Computed values

- tetragonal LaVO4, uniaxial [001] strain of +1%: SCAN0 calculated min. direct gap 5.592 eV
- ZnAl2SnO6 [P-3m1]: rev-vdW-DF2 atomic volume 11.4 Å³ per atom
- NbSiC [P4/nmm]: PET-MAD-S 1.6 (machine-learned potential) formation energy per atom -0.16 eV/atom
- rhombohedral WS2, uniaxial [11-20] strain of +2.4%: DFT (LDA) atomic volume 17.0 Å³ per atom [experiment: unstrained WS2 (R3m): volume 17.74 Å³/atom (diffraction)]
- ReAlSn [I4mm]: DFT-HSE06 formation energy per atom -0.13 eV/atom
- CdZn2Se2Te [Cmc21]: DFT (LDA) (remark: doubtful: it includes the strain energy of another functional's geometry) formation energy per atom -0.54 eV/atom
- InGa5P6 [P-4m2]: HSEsol calculated E_gap 2.08 eV
- NaYIn2I6 [R3]: DFT-PBEsol formation energy per atom -1.15 eV/atom